Simulation summary

When AlCsTe$_2$ (C2/c) is calculated with SCAN, the E$_f$ is -0.97 eV atom⁻¹.
When Zn2SiO4-V (Imma) (+3% biaxial strain in the (001) plane, other dimensions held) is calculated with DFT-HSE06, the average nearest-neighbour interatomic distance is 1.815 Å, the minimum distance from Si to its nearest neighbors is 1.651 Å and the longest Si–neighbour distance in the first coordination sphere is 1.722 Å.
We ran DFT-r2SCAN on Nb6CuP2 (P-62m) and found that its frequency of the lowest Γ-point optical mode (negative values denote imaginary frequencies) is -79.13 1/cm.
When BeSnPBi (Cc) is calculated with DFT-PBEsol, the mean atomic volume is 24.2 Å^3/atom.
When Li$_4$BaSb$_2$ (R$\bar{3}$m) (applied [0001]–[11$\bar{2}$0] shear of +6.75%) is calculated with HSE03, the calculated energy gap is 0.75 eV.
When cristobalite-type germanium dioxide (P4$_1$2$_1$2) is calculated with DFT-HSE06, the calculated smallest direct gap is 5.347 eV and the directional harmonic mean hole mass ⟨1/m$_h$*⟩⁻¹ is 2.651 m₀. Experimentally, GeO2 (rutile, P42/mnm) has a band gap of 4.68 eV (10 K, optical absorption).
When Mn3FeCo2Ni6 (Pmm2) (+1% biaxial strain in the (001) plane) is calculated with DFT-PBEsol, the longest Co–neighbour distance in the first coordination sphere is 2.509 Å and the lattice strain Δd/d$_0$ of the (001) planes is -0.468 %.
We ran mBJ on Mn$_2$BaF$_6$ (P$\bar{3}$1m) (using the SrMn$_2$F$_6$ cell parameters) and found that its calculated energy gap is 4.96 eV.